Calculated properties

DFT-LDA predicts that As2 O8 Pb1 Ti1 [C2/m] has an atomic volume of 13.4 Å³/atom.

PET-MAD-S 1.6 (machine-learned potential) predicts that Ag1 F6 K1 Li1 [P-31c] has an atomic volume of 15.5 Å³/atom.

OFR2 predicts that Ga1 Ni5 P1 [P4/mmm] has an atomic volume of 11.2 Å³/atom.

DFT-LDA predicts that Al7 Cd1 [Fm-3m] has an atomic volume of 16.7 Å³/atom.

GGA-PBEsol predicts that Al1 La4 O12 Y3 [P-1] (+1.2% biaxial strain in the (100) plane) has an atomic volume of 14.2 Å³/atom.

HISS gives Mn3 Nb2 Pd1 [P63/mmc] (remark: doubtful: it relaxed to a cell whose proportions differ from the given one's by over 8%) an atomic volume of 13.7 Å³/atom.

When PdTe (P63/mmc) is measured, the volume is 21.17 Å³/atom (diffraction). SevenNet-l3i5 (machine-learned potential) gives kotulskite (PdTe) [P63/mmc] an atomic volume of 22.1 Å³/atom.

GGA-PBEsol gives Ba6 Mo1 O12 W1 [R-3] (-2% biaxial strain in the (10-10) plane) an atomic volume of 17.7 Å³/atom.

DFT-LDA gives Ge1 S1 Sn1 Te1 [P4/mmm] (at 2 GPa) an atomic volume of 24.2 Å³/atom.

PET-OMAD-S (machine-learned potential) predicts that Al5 Ni3 Pt2 [C2/m] has an atomic volume of 12.9 Å³/atom.

PET-MAD-S 1.6 (machine-learned potential) gives N6 Ta1 Ti1 Zr4 [Amm2] an atomic volume of 11.4 Å³/atom.

PET-OMat-S (machine-learned potential) predicts that Se3 Sn1 [P4/nmm] has an atomic volume of 26.1 Å³/atom.

r²SCAN gives Cr1 O6 Zn3 [R3] an atomic volume of 10.6 Å³/atom.

MACE-MPA-0 (machine-learned potential) gives Mo8 Nb1 W2 [C2/m] (+2.4% biaxial strain in the (001) plane) an atomic volume of 16.3 Å³/atom.

PET-OMat-S (machine-learned potential) gives As2 Ga5 N2 P1 [R3m] (-0.8% biaxial strain in the (0001) plane) an atomic volume of 17.9 Å³/atom.

MACE-MPA-0 (machine-learned potential) gives Lu1 O1 Si1 [R-3m] an atomic volume of 16.1 Å³/atom.

When Pt1 S1 (P42/mmc) is measured, the volume is 18.36 Å³/atom (diffraction). GGA-PBEsol gives Pt1 S1 [Fm-3m] an atomic volume of 15.4 Å³/atom.

r²SCAN gives H1 Li1 Te1 [Pmc21] an atomic volume of 23.5 Å³/atom.

Experimentally, Ag1 Bi1 Se2 (R-3m) has a volume of 24.77 Å³/atom (diffraction). HSE predicts that Ag1 Bi1 Se2 [R3m] has an atomic volume of 31.2 Å³/atom.

r²SCAN+D3(BJ) gives Bi1 Li1 O6 Sc2 [R3] (R3 order with 100% unlike pairs) an atomic volume of 12.0 Å³/atom.

r²SCAN predicts that CdHg4Se5 [I-4] has an atomic volume of 29.5 Å³/atom.

PET-MAD-S 1.6+D3(BJ) (machine-learned potential) gives Nb2 Pd3 S8 [P-3m1] an atomic volume of 23.1 Å³/atom.

HSE gives Bi1 O4 Sc1 [Cmmm] (at 4 GPa) an atomic volume of 12.4 Å³/atom.

PET-OMat-S (machine-learned potential) predicts that Ag1 Cu1 [P4/mmm] has an atomic volume of 14.8 Å³/atom.